First-principles data

* CaCu5-type LaCu5: DFT (PBEsol) volume 15 Å³ per atom
* tetragonal zirconia: r²SCAN+D3(BJ) volume 11 Å³ per atom [measured: volume 11.13 Å³/atom (diffraction)]
* SbGa2AlP4 [C2]: DFT (r2SCAN) volume 21 Å³ per atom
* LiCo3Fe3SiGe3 [R3m]: PET-OMat-S (machine-learned potential) volume 12 Å³ per atom
* Mg2SnGeO6 [R3]: PBE+D3(BJ) volume 11 Å³ per atom
* Zr4Ni3PdSn4 [P-43m]: DFT (r2SCAN) volume 20 Å³ per atom
* Ag5PS4ICl [Pm]: MACE-MPA-0 (machine-learned potential) volume 24 Å³ per atom
* Hf2InC MAX phase [P63/mmc]: DFT (PBE) volume 18 Å³ per atom